Benchmark for C2H24Co2N22O8 (P-1)

Volume
- calculated, r2SCAN+rVV10: 8.39 Å³/atom
- experiment: 8.67 Å³/atom (133 K, diffraction)